{"compound": "orthorhombic ScZr₂Si₃", "space_group": "Cmcm, #63", "method": "PBE", "formation energy [eV atom⁻¹]": -0.90}
{"compound": "orthorhombic BaNiC₂", "space_group": "Amm2, #38", "method": "r²SCAN", "volume [Å³/atom]": 15.7}
{"compound": "ilmenite-type manganese metastannate", "experimental value": "volume = 12.02 Å³/atom (diffraction)", "method": "r2SCAN+rVV10", "volume [Å³/atom]": 11.9}
{"compound": "NiAsP", "space_group": "P213", "method": "r²SCAN", "magnetization M [μB per atom]": 0.00}
{"compound": "chalcopyrite silver indium telluride", "experimental value": "volume = 33.02 Å³/atom (diffraction)", "method": "r2SCAN+rVV10", "volume [Å³/atom]": 33.5}
{"compound": "tetragonal neodymium vanadate", "experimental value": "volume = 14.39 Å³/atom (diffraction)", "method": "r2SCAN+rVV10", "volume [Å³/atom]": 14.4}
{"compound": "rhombohedral NaAu₃S₂", "space_group": "R-3m, #166", "method": "r2SCAN+rVV10", "magnetization M [μB per atom]": 0.00}
{"compound": "ZnHfS3", "space_group": "P3m1", "method": "HSE06", "computed Eg^dir [eV]": 1.44}